Relaxed structures from a DFT study of interstitial Co in Ge (Fd-3m)

They can include metastable forms and reference structures, such as a clean host or a free molecule. Learned potentials proposed many of the starting structures, and made any amorphous part.

A periodic cell (CoGe54, charge +1, atomic moments summing to 1.8 μB), relaxed in r2SCAN:
55
Lattice="8.5147 -8.5147 0 8.5147 0 8.5147 0 -8.5147 8.5147" pbc="T T T"
Ge 7.793 -6.385 2.123
Ge 4.962 -3.553 2.124
Ge 2.129 -0.722 2.124
Ge 9.235 -10.646 3.555
Ge 6.384 -7.795 3.554
Ge 3.549 -4.967 3.557
Ge 7.824 -9.206 4.944
Ge 4.959 -6.388 4.967
Ge 10.653 -6.375 4.952
Ge 2.128 -3.557 4.967
Ge 7.782 -3.548 4.966
Ge 4.965 -0.732 4.966
Ge 9.23 -13.48 6.402
Ge 6.417 -10.615 6.376
Ge 12.057 -10.649 6.388
Ge 3.551 -7.8 6.402
Ge 9.236 -7.795 6.382
Ge 6.382 -4.972 6.387
Ge 7.8 -12.067 7.791
Ge 4.963 -9.231 7.79
Ge 10.665 -9.204 7.788
Ge 2.098 -6.416 7.819
Ge 7.826 -6.365 7.788
Ge 13.485 -6.384 7.806
Ge 4.97 -3.546 7.79
Ge 10.648 -3.546 7.809
Ge 7.794 -0.723 7.811
Ge 9.205 -16.339 9.249
Ge 6.385 -13.474 9.226
Ge 12.058 -13.495 9.181
Ge 14.89 -10.656 9.242
Ge 3.556 -10.644 9.227
Ge 9.214 -10.61 9.173
Ge 6.425 -7.821 9.172
Ge 12.062 -7.786 9.227
Ge 9.245 -4.97 9.228
Ge 7.808 -9.227 10.645
Ge 13.486 -9.196 10.629
Ge 5.008 -6.486 10.649
Ge 7.836 -3.546 10.629
Ge 10.549 -12.021 10.655
Ge 10.644 -6.388 10.653
Co 12.776 -12.767 11.355
Ge 12.057 -16.35 12.079
Ge 9.193 -13.486 12.079
Ge 14.995 -13.526 12.053
Ge 6.381 -10.647 12.056
Ge 12.019 -10.545 12.059
Ge 9.219 -7.808 12.067
Ge 13.486 -12.051 13.53
Ge 10.603 -9.213 13.539
Ge 7.814 -6.422 13.537
Ge 14.877 -16.344 14.921
Ge 12.059 -13.486 14.919
Ge 9.202 -10.67 14.922

A periodic cell (CoGe54, charge -1), relaxed in r2SCAN with forces of up to 0.22 eV/Å left:
55
Lattice="8.5147 -8.5147 0 8.5147 0 8.5147 0 -8.5147 8.5147" pbc="T T T"
Ge 7.815 -6.366 2.119
Ge 4.976 -3.589 2.069
Ge 2.171 -0.584 2.259
Ge 9.224 -10.648 3.54
Ge 6.401 -7.82 3.531
Ge 3.562 -4.982 3.53
Ge 4.983 -6.404 4.944
Ge 2.139 -3.564 4.942
Ge 5.054 -0.878 4.887
Ge 7.813 -9.232 4.965
Ge 7.863 -3.591 4.952
Ge 10.748 -6.276 5.056
Ge 6.381 -10.704 6.339
Ge 9.289 -7.799 6.337
Ge 9.253 -13.519 6.364
Ge 12.093 -10.68 6.367
Ge 3.563 -7.828 6.373
Ge 6.407 -4.984 6.373
Ge 13.338 -6.238 7.708
Ge 7.816 -12.1 7.758
Ge 4.983 -9.275 7.757
Ge 10.68 -9.237 7.758
Ge 2.142 -6.411 7.795
Ge 7.854 -6.406 7.756
Ge 4.987 -3.567 7.796
Ge 7.648 -0.557 7.78
Ge 10.396 -3.294 8.03
Ge 6.457 -7.88 9.138
Ge 9.219 -16.318 9.243
Ge 6.375 -13.521 9.16
Ge 12.097 -13.52 9.207
Ge 9.278 -10.698 9.168
Ge 14.901 -10.646 9.239
Ge 12.106 -7.797 9.156
Ge 3.557 -10.538 9.324
Ge 9.133 -4.982 9.311
Ge 5.042 -6.463 10.524
Ge 10.681 -12.101 10.62
Ge 7.862 -9.287 10.583
Ge 13.466 -9.235 10.63
Ge 10.686 -6.401 10.586
Ge 7.688 -3.6 10.759
Ge 6.468 -10.762 11.989
Ge 9.336 -7.891 11.988
Ge 9.29 -13.518 12.075
Ge 12.101 -10.708 12.071
Ge 12.292 -16.241 12.192
Ge 14.822 -13.709 12.181
Ge 7.962 -6.478 13.4
Ge 10.687 -9.284 13.464
Ge 13.391 -12.164 13.556
Co 13.127 -14.542 13.834
Ge 14.784 -16.215 14.681
Ge 9.09 -10.509 14.901
Ge 11.783 -13.185 15.158

A periodic cell (CoGe54, atomic moments summing to 1.1 μB), relaxed in r2SCAN:
55
Lattice="8.5147 -8.5147 0 8.5147 0 8.5147 0 -8.5147 8.5147" pbc="T T T"
Ge 7.805 -6.376 2.118
Ge 4.976 -3.548 2.117
Ge 2.154 -0.676 2.174
Ge 9.223 -10.647 3.548
Ge 6.388 -7.808 3.538
Ge 3.549 -4.968 3.536
Ge 4.967 -6.389 4.945
Ge 7.818 -3.537 4.948
Ge 7.804 -9.224 4.953
Ge 10.662 -6.333 4.974
Ge 2.133 -3.552 4.951
Ge 5.013 -0.703 4.964
Ge 9.214 -13.486 6.369
Ge 6.385 -10.666 6.364
Ge 12.066 -10.628 6.366
Ge 3.543 -7.814 6.361
Ge 9.245 -7.801 6.364
Ge 6.392 -4.961 6.36
Ge 7.8 -12.073 7.784
Ge 4.96 -9.245 7.761
Ge 10.653 -9.216 7.783
Ge 2.116 -6.399 7.766
Ge 7.821 -6.379 7.762
Ge 13.473 -6.373 7.79
Ge 4.975 -3.535 7.764
Ge 10.575 -3.483 7.894
Ge 7.838 -0.748 7.878
Ge 6.383 -13.483 9.211
Ge 12.051 -13.472 9.158
Ge 9.228 -10.646 9.19
Ge 6.403 -7.825 9.152
Ge 12.071 -7.805 9.211
Ge 9.249 -16.304 9.253
Ge 14.883 -10.675 9.255
Ge 3.564 -10.607 9.261
Ge 9.19 -4.987 9.26
Ge 4.972 -6.392 10.522
Ge 10.645 -12.066 10.594
Ge 7.808 -9.228 10.592
Ge 13.472 -9.23 10.636
Ge 10.647 -6.398 10.63
Ge 7.767 -3.584 10.69
Ge 9.235 -13.465 12.04
Ge 12.051 -10.664 12.043
Ge 6.406 -10.637 12.037
Ge 9.225 -7.83 12.034
Ge 12.143 -16.244 12.083
Ge 14.827 -13.577 12.09
Ge 13.438 -12.088 13.489
Ge 10.636 -9.243 13.462
Ge 7.811 -6.435 13.479
Co 13.453 -14.868 13.831
Ge 9.212 -10.633 14.91
Ge 14.971 -16.385 14.971
Ge 11.969 -13.388 15.006

A periodic cell (CoGe54, charge +2, net moment 1 μB), relaxed in HSE06:
55
Lattice="8.5147 -8.5147 0 8.5147 0 8.5147 0 -8.5147 8.5147" pbc="T T T"
Ge 7.793 -6.384 2.126
Ge 4.963 -3.552 2.129
Ge 2.13 -0.724 2.127
Ge 9.236 -10.649 3.552
Ge 6.383 -7.793 3.552
Ge 3.55 -4.965 3.55
Ge 7.821 -9.21 4.942
Ge 4.963 -6.38 4.967
Ge 10.649 -6.381 4.954
Ge 2.136 -3.553 4.967
Ge 7.785 -3.547 4.969
Ge 4.968 -0.731 4.968
Ge 9.242 -13.469 6.4
Ge 6.414 -10.62 6.362
Ge 12.06 -10.647 6.382
Ge 3.562 -7.786 6.403
Ge 9.23 -7.801 6.373
Ge 6.384 -4.97 6.381
Ge 7.786 -12.078 7.794
Ge 4.952 -9.246 7.793
Ge 10.668 -9.201 7.789
Ge 2.101 -6.411 7.832
Ge 7.83 -6.363 7.788
Ge 13.483 -6.385 7.811
Ge 4.979 -3.538 7.794
Ge 10.644 -3.547 7.812
Ge 7.797 -0.717 7.821
Ge 9.198 -10.605 9.146
Ge 6.431 -7.838 9.143
Ge 6.378 -13.479 9.226
Ge 12.068 -13.484 9.175
Ge 3.55 -10.652 9.227
Ge 14.893 -10.652 9.24
Ge 12.06 -7.787 9.225
Ge 9.244 -4.971 9.225
Ge 9.208 -16.337 9.25
Ge 13.487 -9.194 10.634
Ge 7.836 -3.545 10.633
Ge 10.53 -11.994 10.669
Ge 7.805 -9.228 10.653
Ge 5.033 -6.505 10.659
Ge 10.648 -6.384 10.656
Co 12.775 -12.77 11.357
Ge 15.013 -13.554 12.039
Ge 11.994 -10.526 12.049
Ge 12.056 -16.352 12.075
Ge 9.193 -13.488 12.076
Ge 6.381 -10.649 12.053
Ge 9.223 -7.805 12.057
Ge 13.476 -12.062 13.537
Ge 10.598 -9.195 13.566
Ge 7.83 -6.427 13.563
Ge 14.875 -16.346 14.919
Ge 12.049 -13.495 14.915
Ge 9.198 -10.669 14.921

A periodic cell (CoGe54, charge +1, net moment 2 μB), relaxed in HSE06 with forces of up to 0.27 eV/Å left:
55
Lattice="8.5147 -8.5147 0 8.5147 0 8.5147 0 -8.5147 8.5147" pbc="T T T"
Ge 7.801 -6.386 2.132
Ge 4.971 -3.557 2.129
Ge 2.09 -0.753 2.075
Ge 9.229 -10.646 3.573
Ge 6.388 -7.806 3.555
Ge 3.55 -4.97 3.55
Ge 7.802 -9.225 4.961
Ge 4.968 -6.386 4.954
Ge 10.617 -6.395 4.956
Ge 2.136 -3.557 4.962
Ge 7.795 -3.553 4.958
Ge 4.96 -0.731 4.965
Ge 9.234 -13.471 6.406
Ge 6.4 -10.64 6.404
Ge 12.049 -10.65 6.404
Ge 3.554 -7.803 6.38
Ge 9.22 -7.822 6.402
Ge 6.383 -4.972 6.383
Ge 7.813 -12.059 7.806
Ge 4.967 -9.217 7.795
Ge 10.638 -9.232 7.808
Ge 2.14 -6.391 7.796
Ge 7.797 -6.39 7.792
Ge 13.484 -6.389 7.826
Ge 4.967 -3.556 7.794
Ge 10.605 -3.515 7.832
Ge 7.836 -0.741 7.827
Ge 9.22 -16.298 9.224
Ge 6.401 -13.472 9.232
Ge 12.052 -13.47 9.229
Ge 3.574 -10.652 9.224
Ge 9.224 -10.645 9.235
Ge 14.879 -10.64 9.222
Ge 6.398 -7.818 9.232
Ge 12.054 -7.822 9.234
Ge 9.226 -4.994 9.225
Ge 10.64 -12.058 10.64
Ge 7.811 -9.23 10.641
Ge 13.484 -9.223 10.648
Ge 4.964 -6.386 10.62
Ge 10.651 -6.389 10.641
Ge 7.845 -3.508 10.593
Ge 12.017 -16.368 12.023
Ge 14.947 -13.441 12.023
Ge 9.222 -13.471 12.058
Ge 6.391 -10.642 12.057
Ge 12.053 -10.642 12.06
Ge 9.225 -7.81 12.057
Co 13.434 -14.856 13.494
Ge 13.492 -12.04 13.471
Ge 10.647 -9.217 13.473
Ge 7.829 -6.381 13.48
Ge 14.936 -16.355 14.938
Ge 9.222 -10.644 14.876
Ge 12.024 -13.442 14.95

A periodic cell (CoGe54, net moment 1 μB), relaxed in HSE06:
55
Lattice="8.5147 -8.5147 0 8.5147 0 8.5147 0 -8.5147 8.5147" pbc="T T T"
Ge 7.823 -6.407 2.127
Ge 4.979 -3.56 2.12
Ge 2.138 -0.717 2.119
Ge 9.232 -10.65 3.544
Ge 6.42 -7.806 3.586
Ge 3.561 -4.978 3.55
Ge 2.136 -3.555 4.945
Ge 4.979 -0.716 4.946
Ge 7.827 -9.245 4.977
Ge 4.978 -6.389 4.971
Ge 10.667 -6.405 4.97
Ge 7.809 -3.559 4.97
Ge 9.23 -13.481 6.375
Ge 6.402 -10.658 6.402
Ge 12.071 -10.648 6.357
Ge 3.561 -7.823 6.379
Ge 9.253 -7.826 6.401
Ge 6.414 -4.992 6.403
Ge 4.984 -3.56 7.733
Ge 7.818 -12.078 7.806
Ge 4.979 -9.234 7.799
Ge 10.666 -9.247 7.813
Ge 2.119 -6.409 7.765
Ge 7.83 -6.409 7.812
Ge 13.496 -6.402 7.807
Ge 10.654 -3.559 7.796
Ge 7.83 -0.698 7.767
Ge 9.235 -16.327 9.221
Ge 12.046 -13.558 9.207
Ge 6.402 -13.498 9.234
Ge 3.557 -10.652 9.225
Ge 9.226 -10.657 9.236
Ge 14.973 -10.621 9.208
Ge 6.402 -7.824 9.229
Ge 12.077 -7.806 9.237
Ge 9.243 -4.976 9.229
Co 12.775 -11.373 9.931
Ge 7.814 -9.237 10.637
Ge 4.982 -6.41 10.628
Ge 10.656 -6.391 10.636
Ge 7.825 -3.556 10.628
Ge 10.595 -12.108 10.655
Ge 13.529 -9.179 10.655
Ge 12.075 -16.328 12.057
Ge 9.224 -13.515 12.094
Ge 14.903 -13.482 12.053
Ge 6.399 -10.656 12.064
Ge 12.07 -10.652 12.13
Ge 9.227 -7.804 12.054
Ge 13.496 -12.078 13.503
Ge 10.642 -9.221 13.462
Ge 7.806 -6.385 13.464
Ge 14.904 -16.321 14.89
Ge 12.078 -13.5 14.917
Ge 9.243 -10.655 14.892

A periodic cell (CoGe54, charge -1), relaxed in HSE06 with forces of up to 0.18 eV/Å left:
55
Lattice="8.5147 -8.5147 0 8.5147 0 8.5147 0 -8.5147 8.5147" pbc="T T T"
Ge 7.819 -6.377 2.175
Ge 4.996 -3.559 2.151
Ge 2.145 -0.71 2.162
Ge 9.243 -10.643 3.599
Ge 6.407 -7.8 3.608
Ge 3.568 -4.973 3.583
Ge 7.828 -9.223 5.017
Ge 4.982 -6.383 5.011
Ge 10.662 -6.387 5.014
Ge 2.155 -3.559 4.988
Ge 7.825 -3.543 5.005
Ge 4.993 -0.72 4.99
Ge 9.248 -13.482 6.43
Ge 6.41 -10.666 6.42
Ge 12.078 -10.647 6.4
Ge 3.559 -7.82 6.423
Ge 6.392 -4.95 6.444
Ge 9.244 -7.801 6.454
Ge 4.99 -9.237 7.823
Ge 10.677 -9.237 7.793
Ge 2.149 -6.402 7.828
Ge 10.668 -3.551 7.823
Ge 7.829 -0.712 7.832
Ge 7.859 -12.043 7.855
Ge 7.817 -6.378 7.856
Ge 13.475 -6.418 7.858
Ge 4.96 -3.525 7.869
Ge 6.416 -13.492 9.243
Ge 9.235 -16.315 9.271
Ge 12.074 -13.517 9.266
Ge 3.568 -10.647 9.264
Ge 9.247 -10.616 9.307
Ge 14.937 -10.631 9.273
Ge 6.397 -7.818 9.267
Ge 12.046 -7.799 9.313
Ge 9.247 -4.953 9.27
Co 11.588 -10.143 9.806
Ge 10.661 -12.117 10.664
Ge 7.816 -9.219 10.674
Ge 13.556 -9.199 10.671
Ge 4.985 -6.403 10.668
Ge 10.65 -6.369 10.68
Ge 7.829 -3.543 10.671
Ge 12.08 -16.322 12.112
Ge 9.249 -13.475 12.114
Ge 14.918 -13.485 12.09
Ge 6.411 -10.643 12.094
Ge 12.065 -10.621 12.104
Ge 9.244 -7.807 12.102
Ge 13.491 -12.053 13.476
Ge 10.668 -9.23 13.51
Ge 7.821 -6.387 13.515
Ge 14.911 -16.324 14.947
Ge 12.102 -13.483 14.935
Ge 9.252 -10.632 14.939

A periodic cell (CoGe54, charge -1), relaxed in HSE06 with forces of up to 0.12 eV/Å left:
55
Lattice="8.5147 -8.5147 0 8.5147 0 8.5147 0 -8.5147 8.5147" pbc="T T T"
Ge 7.82 -6.384 2.177
Ge 4.994 -3.558 2.154
Ge 2.149 -0.71 2.16
Ge 9.243 -10.641 3.596
Ge 6.406 -7.79 3.625
Ge 3.563 -4.972 3.585
Ge 7.825 -9.227 5.012
Ge 4.971 -6.376 5.017
Ge 10.663 -6.39 5.013
Ge 2.154 -3.552 4.988
Ge 7.815 -3.533 5.017
Ge 4.992 -0.716 4.988
Ge 9.255 -13.502 6.41
Ge 6.403 -10.661 6.422
Ge 12.076 -10.638 6.406
Ge 3.557 -7.817 6.434
Ge 9.221 -7.786 6.445
Ge 6.386 -4.947 6.45
Ge 7.831 -12.087 7.81
Ge 4.989 -9.235 7.825
Ge 10.654 -9.222 7.772
Ge 2.151 -6.391 7.834
Ge 13.525 -6.397 7.807
Ge 10.674 -3.555 7.824
Ge 7.834 -0.713 7.83
Ge 7.806 -6.367 7.853
Ge 4.963 -3.524 7.865
Ge 9.24 -16.316 9.272
Ge 6.415 -13.495 9.258
Ge 12.077 -13.504 9.281
Ge 9.186 -10.665 9.263
Ge 3.569 -10.648 9.265
Ge 14.948 -10.637 9.279
Ge 6.395 -7.81 9.268
Ge 12.103 -7.759 9.255
Ge 9.25 -4.96 9.27
Co 11.41 -9.982 9.969
Ge 10.671 -6.375 10.65
Ge 10.64 -12.131 10.69
Ge 7.81 -9.232 10.651
Ge 13.574 -9.203 10.678
Ge 4.988 -6.395 10.667
Ge 7.839 -3.549 10.666
Ge 12.082 -16.318 12.11
Ge 9.226 -13.486 12.14
Ge 14.946 -13.504 12.089
Ge 6.408 -10.642 12.099
Ge 9.277 -7.84 12.069
Ge 12.101 -10.656 12.178
Ge 13.533 -12.096 13.487
Ge 10.678 -9.239 13.508
Ge 7.852 -6.408 13.47
Ge 14.944 -16.331 14.922
Ge 12.098 -13.485 14.936
Ge 9.257 -10.635 14.948

A periodic cell (CoGe54, charge +3), relaxed in HSE06:
55
Lattice="8.5147 -8.5147 0 8.5147 0 8.5147 0 -8.5147 8.5147" pbc="T T T"
Ge 7.795 -6.389 2.122
Ge 4.962 -3.553 2.126
Ge 2.126 -0.721 2.123
Ge 3.553 -4.963 3.546
Ge 9.244 -10.632 3.561
Ge 6.401 -7.785 3.561
Ge 7.82 -9.212 4.963
Ge 4.964 -6.378 4.964
Ge 10.627 -6.404 4.988
Ge 2.138 -3.552 4.964
Ge 7.788 -3.553 4.961
Ge 4.963 -0.728 4.961
Ge 9.221 -13.463 6.367
Ge 6.426 -10.606 6.399
Ge 12.052 -10.639 6.371
Ge 3.566 -7.806 6.37
Ge 9.219 -7.815 6.407
Ge 6.394 -4.98 6.371
Ge 7.806 -12.082 7.826
Ge 4.949 -9.223 7.825
Ge 10.665 -9.221 7.815
Ge 2.071 -6.441 7.794
Ge 7.815 -6.368 7.813
Ge 13.487 -6.389 7.817
Ge 4.984 -3.535 7.769
Ge 10.641 -3.543 7.817
Ge 7.791 -0.723 7.802
Ge 12.058 -13.498 9.085
Ge 9.194 -16.351 9.236
Ge 6.377 -13.484 9.226
Ge 3.546 -10.652 9.226
Ge 14.888 -10.656 9.229
Ge 9.229 -10.625 9.196
Ge 6.41 -7.804 9.194
Ge 12.057 -7.788 9.223
Ge 9.242 -4.973 9.224
Ge 13.521 -9.173 10.628
Ge 7.857 -3.513 10.629
Ge 10.586 -12.1 10.68
Ge 7.797 -9.236 10.672
Ge 4.93 -6.447 10.673
Ge 10.655 -6.376 10.653
Co 12.841 -12.689 11.301
Ge 15.001 -13.454 12.047
Ge 9.225 -7.802 12.027
Ge 12.021 -16.354 12.087
Ge 9.188 -13.524 12.089
Ge 6.372 -10.657 12.055
Ge 12.095 -10.534 12.056
Ge 10.595 -9.219 13.532
Ge 7.809 -6.432 13.53
Ge 13.477 -12.065 13.6
Ge 14.866 -16.342 14.901
Ge 12.03 -13.513 14.923
Ge 9.201 -10.676 14.904

A periodic cell (CoGe54, charge -3), relaxed in HSE06 with forces of up to 0.11 eV/Å left:
55
Lattice="8.5147 -8.5147 0 8.5147 0 8.5147 0 -8.5147 8.5147" pbc="T T T"
Ge 7.86 -6.338 2.099
Ge 5.008 -3.49 2.102
Ge 2.061 -0.784 2.132
Ge 9.097 -10.772 3.449
Ge 6.424 -7.784 3.515
Ge 3.565 -4.931 3.517
Ge 7.846 -9.232 4.91
Ge 5 -6.353 4.936
Ge 10.676 -6.369 4.873
Ge 2.12 -3.509 4.916
Ge 7.845 -3.499 4.942
Ge 4.983 -0.666 4.897
Ge 12.119 -10.627 6.305
Ge 9.248 -7.75 6.294
Ge 9.274 -13.473 6.372
Ge 6.398 -10.59 6.369
Ge 3.579 -7.772 6.394
Ge 6.423 -4.932 6.383
Ge 10.741 -9.127 7.683
Ge 13.552 -6.315 7.74
Ge 7.854 -12.012 7.762
Ge 4.982 -9.216 7.819
Ge 2.137 -6.372 7.824
Ge 7.874 -6.351 7.774
Ge 10.582 -3.599 7.837
Ge 5.006 -3.487 7.781
Ge 7.76 -0.778 7.85
Ge 9.314 -10.555 9.146
Ge 9.218 -16.355 9.218
Ge 6.428 -13.433 9.197
Ge 12.11 -13.442 9.181
Ge 3.512 -10.653 9.209
Ge 6.43 -7.762 9.174
Ge 12.143 -7.727 9.167
Ge 14.962 -10.736 9.344
Ge 9.135 -4.909 9.334
Ge 10.711 -11.983 10.591
Ge 7.883 -9.162 10.591
Ge 13.521 -9.187 10.563
Ge 4.996 -6.364 10.55
Ge 10.68 -6.348 10.562
Ge 7.475 -3.883 10.907
Ge 12.034 -16.345 11.909
Ge 9.299 -13.412 12.029
Ge 6.443 -10.558 12.034
Ge 12.102 -10.532 12.042
Ge 9.334 -7.771 12.042
Ge 14.279 -14.107 12.743
Ge 13.452 -11.945 13.472
Ge 10.668 -9.202 13.481
Ge 7.921 -6.425 13.478
Co 12.892 -15.474 14.01
Ge 14.999 -16.318 14.928
Ge 12.062 -13.388 14.905
Ge 9.245 -10.624 14.946

A periodic cell (CoGe54, charge -3), relaxed in HSE06 with forces of up to 0.23 eV/Å left:
55
Lattice="8.5147 -8.5147 0 8.5147 0 8.5147 0 -8.5147 8.5147" pbc="T T T"
Ge 7.856 -6.347 2.084
Ge 5.005 -3.497 2.086
Ge 2.063 -0.782 2.127
Ge 9.104 -10.765 3.452
Ge 6.425 -7.776 3.518
Ge 3.575 -4.932 3.519
Ge 7.857 -9.211 4.907
Ge 5.005 -6.35 4.939
Ge 10.635 -6.342 4.858
Ge 2.142 -3.5 4.909
Ge 7.836 -3.513 4.92
Ge 5.013 -0.711 4.873
Ge 12.117 -10.623 6.327
Ge 9.25 -7.75 6.324
Ge 9.286 -13.467 6.362
Ge 6.405 -10.581 6.359
Ge 3.581 -7.773 6.384
Ge 6.422 -4.932 6.388
Ge 7.869 -12 7.739
Ge 10.748 -9.118 7.685
Ge 4.987 -9.202 7.811
Ge 2.152 -6.368 7.814
Ge 7.866 -6.351 7.766
Ge 13.576 -6.292 7.789
Ge 10.56 -3.579 7.845
Ge 5.003 -3.49 7.767
Ge 7.777 -0.796 7.852
Ge 9.313 -10.553 9.136
Ge 9.226 -16.348 9.205
Ge 6.46 -13.405 9.205
Ge 12.111 -13.442 9.19
Ge 3.522 -10.647 9.199
Ge 6.426 -7.761 9.187
Ge 12.137 -7.729 9.18
Ge 14.957 -10.739 9.333
Ge 9.13 -4.911 9.328
Ge 10.707 -11.984 10.569
Ge 7.881 -9.161 10.571
Ge 13.528 -9.181 10.572
Ge 4.987 -6.37 10.565
Ge 10.682 -6.341 10.573
Ge 7.482 -3.872 10.898
Ge 12.028 -16.354 11.934
Ge 9.265 -13.396 12.002
Ge 6.462 -10.6 12.006
Ge 12.097 -10.552 12.032
Ge 9.312 -7.773 12.035
Ge 14.267 -14.118 12.752
Ge 13.45 -11.957 13.485
Ge 10.672 -9.196 13.468
Ge 7.908 -6.425 13.491
Co 12.844 -15.522 14.097
Ge 12.041 -13.371 14.942
Ge 9.239 -10.63 14.91
Ge 15.009 -16.34 14.956

A periodic cell (CoGe54, charge -2, net moment 1 μB), relaxed in HSE06 with forces of up to 0.18 eV/Å left:
55
Lattice="8.5147 -8.5147 0 8.5147 0 8.5147 0 -8.5147 8.5147" pbc="T T T"
Ge 7.798 -6.385 2.079
Ge 4.989 -3.595 2.076
Ge 2.189 -0.614 2.257
Ge 6.403 -7.824 3.529
Ge 3.558 -4.98 3.537
Ge 9.22 -10.643 3.557
Ge 4.984 -6.403 4.948
Ge 7.837 -3.578 4.941
Ge 5.045 -0.794 4.907
Ge 7.81 -9.227 4.985
Ge 10.665 -6.246 4.981
Ge 2.138 -3.558 4.958
Ge 6.363 -10.7 6.348
Ge 9.29 -7.777 6.337
Ge 9.239 -13.525 6.366
Ge 12.107 -10.66 6.365
Ge 3.56 -7.825 6.385
Ge 6.407 -4.98 6.385
Ge 13.454 -6.358 7.603
Ge 7.806 -12.101 7.764
Ge 4.984 -9.266 7.777
Ge 10.687 -9.22 7.758
Ge 2.136 -6.407 7.804
Ge 7.851 -6.404 7.773
Ge 4.989 -3.554 7.804
Ge 7.805 -0.709 7.807
Ge 10.471 -3.366 8.002
Ge 6.352 -13.552 9.135
Ge 12.134 -7.774 9.14
Ge 12.09 -13.509 9.213
Ge 9.263 -10.675 9.164
Ge 6.439 -7.856 9.173
Ge 9.249 -16.349 9.257
Ge 14.929 -10.67 9.259
Ge 3.563 -10.567 9.325
Ge 9.154 -4.98 9.316
Ge 10.662 -12.082 10.614
Ge 7.851 -9.274 10.599
Ge 13.478 -9.225 10.601
Ge 5.019 -6.434 10.559
Ge 10.686 -6.409 10.591
Ge 7.711 -3.613 10.767
Ge 9.215 -13.493 12.035
Ge 6.436 -10.721 12.024
Ge 12.075 -10.647 12.046
Ge 9.289 -7.855 12.026
Ge 12.217 -16.235 12.178
Ge 14.806 -13.632 12.177
Ge 7.878 -6.46 13.429
Ge 13.352 -12.085 13.521
Ge 10.67 -9.255 13.459
Co 13.01 -14.426 13.651
Ge 14.923 -16.354 14.852
Ge 9.191 -10.614 14.9
Ge 11.83 -13.282 15.18

A periodic cell (CoGe54, charge +3, net moment 2 μB), relaxed in HSE06 with forces of up to 0.12 eV/Å left:
55
Lattice="8.5147 -8.5147 0 8.5147 0 8.5147 0 -8.5147 8.5147" pbc="T T T"
Ge 7.798 -6.386 2.137
Ge 4.967 -3.556 2.137
Ge 2.096 -0.741 2.118
Ge 6.383 -7.802 3.534
Ge 3.55 -4.97 3.534
Ge 9.223 -10.646 3.565
Ge 7.798 -9.216 4.97
Ge 4.966 -6.386 4.965
Ge 10.615 -6.376 4.976
Ge 2.135 -3.557 4.971
Ge 7.798 -3.553 4.972
Ge 4.975 -0.738 4.976
Ge 9.226 -13.469 6.386
Ge 6.4 -10.639 6.385
Ge 12.047 -10.647 6.385
Ge 3.553 -7.801 6.368
Ge 9.221 -7.818 6.385
Ge 6.381 -4.972 6.367
Ge 7.812 -12.055 7.814
Ge 4.968 -9.217 7.8
Ge 10.636 -9.232 7.814
Ge 2.136 -6.386 7.799
Ge 7.796 -6.388 7.799
Ge 13.483 -6.387 7.831
Ge 4.965 -3.557 7.798
Ge 10.597 -3.504 7.877
Ge 7.851 -0.76 7.878
Ge 9.235 -16.293 9.217
Ge 6.397 -13.472 9.205
Ge 12.049 -13.469 9.208
Ge 14.871 -10.657 9.219
Ge 3.574 -10.633 9.218
Ge 9.224 -10.643 9.22
Ge 6.397 -7.817 9.21
Ge 12.052 -7.815 9.206
Ge 9.213 -4.997 9.218
Ge 10.641 -12.059 10.644
Ge 7.808 -9.227 10.644
Ge 4.966 -6.386 10.616
Ge 7.835 -3.521 10.631
Ge 13.482 -9.217 10.651
Ge 10.651 -6.388 10.652
Ge 12.04 -16.342 12.017
Ge 9.219 -13.469 12.033
Ge 14.92 -13.461 12.021
Ge 6.397 -10.648 12.034
Ge 12.051 -10.637 12.035
Ge 9.228 -7.817 12.036
Ge 13.474 -12.033 13.49
Ge 10.65 -9.219 13.488
Ge 7.832 -6.396 13.493
Co 13.485 -14.908 13.571
Ge 14.963 -16.384 14.925
Ge 12.003 -13.419 14.921
Ge 9.225 -10.644 14.863

A periodic cell (CoGe54, charge +1), relaxed in HSE06 with forces of up to 0.13 eV/Å left:
55
Lattice="8.5147 -8.5147 0 8.5147 0 8.5147 0 -8.5147 8.5147" pbc="T T T"
Ge 7.797 -6.384 2.127
Ge 4.963 -3.552 2.126
Ge 2.126 -0.721 2.125
Ge 9.232 -10.646 3.555
Ge 6.384 -7.798 3.551
Ge 3.549 -4.965 3.553
Ge 7.804 -9.224 4.946
Ge 4.962 -6.384 4.96
Ge 10.638 -6.397 4.97
Ge 2.13 -3.554 4.962
Ge 7.786 -3.546 4.966
Ge 4.97 -0.734 4.97
Ge 6.376 -10.657 6.34
Ge 9.244 -13.473 6.41
Ge 12.058 -10.648 6.382
Ge 3.561 -7.783 6.414
Ge 9.213 -7.819 6.395
Ge 6.387 -4.973 6.379
Ge 7.784 -12.076 7.782
Ge 4.955 -9.248 7.783
Ge 10.668 -9.214 7.794
Ge 7.815 -6.369 7.794
Ge 13.487 -6.389 7.814
Ge 4.997 -3.523 7.774
Ge 10.644 -3.546 7.815
Ge 7.816 -0.698 7.797
Ge 2.138 -6.373 7.855
Ge 9.221 -16.32 9.247
Ge 6.383 -13.478 9.233
Ge 12.117 -13.431 9.212
Ge 3.551 -10.647 9.233
Ge 9.212 -10.632 9.164
Ge 14.912 -10.639 9.222
Ge 6.398 -7.822 9.17
Ge 12.061 -7.788 9.228
Ge 9.245 -4.974 9.225
Ge 7.807 -9.227 10.646
Ge 13.5 -9.192 10.61
Ge 7.846 -3.531 10.608
Ge 10.552 -12.02 10.707
Ge 4.995 -6.483 10.705
Ge 10.647 -6.386 10.65
Co 12.766 -12.769 11.363
Ge 14.99 -13.518 11.992
Ge 12.024 -10.549 12.006
Ge 12.042 -16.364 12.1
Ge 9.191 -13.498 12.098
Ge 6.383 -10.648 12.058
Ge 9.223 -7.807 12.062
Ge 13.423 -12.113 13.502
Ge 10.627 -9.209 13.547
Ge 7.815 -6.393 13.533
Ge 14.881 -16.33 14.911
Ge 12.033 -13.512 14.938
Ge 9.211 -10.668 14.916
